Simulation summary

- WRhNi2 (space group I4/mmm, No. 139), -1.5% biaxial strain in the (100) plane: DFT (PBEsol) (remark: doubtful: the average over energy may be far from the value at the Fermi level itself, and can even change the other way) near-Fermi-level density of states (DOS, window half-width ≈ 0.2 eV) 0.704 states/eV per atom
- epsilon-indium(II) selenide, +2.4% uniaxial strain along [11-20]: HSE06+D3 calculated min. direct gap 1.031 eV, E_strained − E_unstrained 3.073 meV per atom, σ_uniaxial (tensile > 0) 1.361 GPa; vs measured: unstrained InSe (P-6m2): band gap = 1.31 eV (4 K, near-band-edge photoluminescence peak)
- Pt2Pd2Co5 (space group C2/m): DFT (PBEsol) calculated band gap E_g 0.00 eV
- CoCu4Al2 (space group I4mm): hybrid DFT (HSE06) magnetization M 0.29 μ_B/atom
- CdPb2SnS4 (space group C2/m, No. 12): PET-OMat-S (machine-learned potential) B_0 54 GPa
- Co2Ga2Sn (space group P-3m1, No. 164): HSE12 C33 310.9 GPa, C44 49.33 GPa, Hill-averaged Poisson ratio 0.316, aggregate compressional wave velocity V_P 5.267 km/s, transverse acoustic velocity v_T in polycrystalline form 2.731 km/s, Θ_D (elastic) 373.5 K
- Ga2Al4P3As3 (space group Pm, No. 6), -0.5% biaxial strain in the (001) plane: DFT (PBEsol) hole effective mass m_h* harmonically averaged over directions 0.236 m₀, E_strained − E_unstrained 0.613 meV per atom, mean in-plane stress (negative in compression) -0.869 GPa
- rubidium cadmium trichloride (space group Pm-3m, No. 221), on the lattice of RbMnCl3: DFT (r2SCAN) G_H 21.41 GPa, polycrystalline Young's modulus (Hill) 57.42 GPa, C11 110.7 GPa, C12 34.82 GPa, C44 14.32 GPa, Hill-averaged Poisson ratio 0.341
- barium titanium oxide (space group P63/mmc, No. 194): DFT (PBEsol) average volume per atom 14.4 Å^3/atom; vs measured: BaTiO3 (R3m): volume = 12.83 Å³/atom (diffraction)
- Ga4SbSe3 (space group I4/mmm, No. 139): mBEEF calculated band gap E_g 0.00 eV
- Hf5Ga2C3 (space group R-3m, No. 166), +0.8% biaxial strain in the (10-10) plane: MACE-MPA-0 (machine-learned potential) E_strained − E_unstrained 1.662 meV per atom, mean in-plane stress (negative in compression) 2.092 GPa
- C6H10S6 (space group C2), at 6 GPa: rVV10 average electron effective mass 1.44 m₀
- NaLiHgTe2 (space group I-4m2, No. 119): DFT (r2SCAN) calculated min. direct gap 0.760 eV
- Y5CoHg4 (space group P4/mmm), at 1 GPa: HSE03 magnetization M 0.07 μ_B/atom
- PuGe2 (space group C2/c): DFT-LDA near-Fermi-level density of states (DOS, window half-width ≈ 0.4 eV) 2.179 states/eV per atom, maximum spin magnetic moment on a single atom 4.923 μ_B
- Ti4Ga2Sn5Ge (space group Cm): DFT (r2SCAN) a-axis length 7.738 angstrom, lattice parameter b 7.934 angstrom, unit-cell edge length c 7.728 angstrom, ρ_calc 7.209 g/cm3, ⟨d_NN⟩ 2.793 angstrom, interaxial angle β in the conventional cell 104.5 °
- TiZrO4 (space group C2/m, No. 12), +1.5% uniaxial strain along [001]: DFT (r2SCAN) a-axis length 12.67 angstrom, lattice parameter b 3.854 angstrom, unit-cell edge length c 6.918 angstrom, ρ_calc 4.186 g/cm3, ⟨d_NN⟩ 1.915 angstrom, shortest bond length from Ti to its first coordination sphere 1.831 angstrom; vs measured: unstrained TiZrO4 (orthorhombic, Pbcn): density = 5.15 g/cm³ (theoretical density from unit cell)
- La2YMn4Sn4 (space group Immm, No. 71), at 6 GPa: DFT (PBEsol) (remark: not the ground state) average volume per atom 20.4 Å^3/atom
- GeIBr2 (space group C2/m, No. 12), at 1 GPa: HSE06+D3 average electron effective mass 0.96 m₀
- HfZr3Mo2Si4 (space group Amm2, No. 38), +2% biaxial strain in the (001) plane, other dimensions held: DFT (r2SCAN) ⟨d_NN⟩ 2.586 angstrom, shortest bond length from Si to its first coordination sphere 2.435 angstrom, longest Si–neighbour distance in the first coordination sphere 2.845 angstrom
- beta1-potassium hexafluorouranate(IV): PBEsol+U magnetization M 0.22 μ_B/atom
- SbSO (space group I4/mmm, No. 139): HLE17 calculated band gap E_g 0.58 eV
- Pd3Pb4 (space group C2/m): SevenNet-0 (machine-learned potential) (remark: without LO-TO splitting) maximum zone-center phonon frequency (no LO-TO splitting) 118 cm^-1
- B20 MnSi (space group P213): DFT (PBEsol) near-Fermi-level density of states (DOS, window half-width ≈ 0.2 eV) 0.678 states/eV per atom, spin polarization ratio near the Fermi energy -37.83 %, G_H 151.7 GPa, polycrystalline Young's modulus (Hill) 369.8 GPa, C11 416.2 GPa, C12 120.8 GPa; vs measured: C11 = 316.5 GPa (cubic B20, single crystal, 300 K, resonant ultrasound spectroscopy), C12 = 85 GPa (B20 cubic, 6.5 K)